How well do first-principles methods describe K2Pr4O2Cl9 (P21/m)?

### Volume
| source | value | notes |
|---|---|---|
| r2SCAN+rVV10 | 25.43 Å³/atom | calculated |
| expt. | 25.20 Å³/atom | diffraction |